Simulation summary

Crystal; Symmetry; System; Theory; Result; observed
TcO(SO4); Pna2_1; -; DFT-r2SCAN; calculated minimum direct band gap 1.43 eV; -
CaGe2O5; P-1; -; DD-r2SCANH with spin-orbit coupling; Eg^dir − Eg (DD-r2SCANH) 0.03 eV; -
EuBi2O4I; P4/mmm; -; DFT-r2SCAN; B0 70 GPa; -
K4PdP2Br2; Ima2; -; r2SCAN+rVV10; magnetic moment per atom 0.00 μ_B/atom; -
BaMg5Sb4; I-4m2; -; HSEsol; mean atomic volume 29.5 Å3/atom; -
Zr5Si2O4S4; I4/mmm; -; DFT-PBE; B0 154 GPa; -
K3MnS4; P-6; -; r2SCAN+rVV10; magnetic moment per atom 0.00 μ_B/atom; -
Ag3AuP6; P-1; -; DFT-r2SCAN; enthalpy of formation -0.08 eV/atom; -
LiFeF4; P2_1/c; element: Li; r2SCAN+U; energy above the convex hull with all lithium removed 29 meV atom⁻¹; -
SrRh2Bi2; I4/mmm; -; r2SCAN+rVV10; enthalpy of formation -0.42 eV/atom; -
rhombohedral double perovskite Sr2CrOsO6; -; -; r2SCAN+rVV10; magnetic moment per atom 0.00 μ_B/atom; saturation moment per atom 0.022 μB (polycrystal, 4.5 K, vibrating-sample magnetometry up to 35 T)
witherite (BaCO3); Pnma; -; DFT-HSE06; magnetic moment per atom 0.00 μ_B/atom; -
CaEu2F6; P-62m; -; r2SCAN+U, with Eu²⁺ and U = 5 eV; Eg (r2SCAN+U, 4f electrons included) 2.59 eV; -
AgHgOBr; P21/c; -; r2SCAN+rVV10; enthalpy of formation -0.42 eV/atom; -
RbAgCuF5; C2/c; -; r2SCAN+rVV10; "degree of spin polarisation of a current flowing in the best direction 98 %; max. AM spin splitting 0.32 eV; average altermagnetic spin splitting 0.081 eV; stabilization energy of the best altermagnetic state over the best non-altermagnetic state 0.0 meV per magnetic atom"; -
LaVF7; Pmmn; -; r2SCAN+rVV10; enthalpy of formation -3.74 eV/atom; -
AgSiAsTe; I212121; -; r2SCAN+rVV10; B0 62 GPa; -
MgAl2Se4; P3m1; -; HSEsol; mean atomic volume 23.2 Å3/atom; -
Hf2MoRe3; Ama2; -; DFT-r2SCAN; mean atomic volume 17.3 Å3/atom; -
La2Co2O5; Ima2; -; DFT-HSE06; density 6.44 g/cm^3; -
VBr3; R-3c; -; r2SCAN+U; "maximum on-site magnetic moment 1.93 μB; Js 0.22 T; energy of the lowest non-ferromagnetic order relative to the ferromagnetic state 12.8 meV per magnetic atom"; -
double perovskite Sr2MnMoO6; P2_1/c; -; r2SCAN+U+rVV10; minimum of the donor d character at the valence band edge and the acceptor d character at the conduction band edge 53 %; -
rhombohedral LaGaO3; -; -; DFT-PBE; enthalpy of formation -2.64 eV/atom; -
CuFeCl4; P-42c; -; r2SCAN+U+rVV10 fit to orders; paramagnetic Curie temperature θp by total-energy mapping of magnetic orders -2 K; -
Hf2PbC; P6_3/mmc; -; DFT-r2SCAN; magnetic moment per atom 0.00 μ_B/atom; -
Rb4PdC16Cl6; Cm; -; r2SCAN+rVV10; B0 58 GPa; -
CaEu3Cl4F4; P4mm; -; DFT-HSE06; HSE06 band gap 3.21 eV; -
K2CuBe3P3; P63mc; -; r2SCAN+rVV10; B0 60 GPa; -
Cs2CuSb; Cmcm; -; a learned potential; MLIP-relaxed energy of the most stable alternative polymorph from a structure search relative to the MLIP-relaxed crystal 14 meV atom⁻¹; -
NaAuSe2; P2_1/c; -; DFT-PBE; mean atomic volume 25.4 Å3/atom; volume 23.74 Å³/atom (diffraction)
CdV2O6; Pm; -; r2SCAN+rVV10; "shear modulus G 17 GPa; Young's modulus (Y) 46 GPa"; -
Ti4Mn4H; P4/mmm; -; DFT-r2SCAN; magnetic moment per atom 0.53 μ_B/atom; -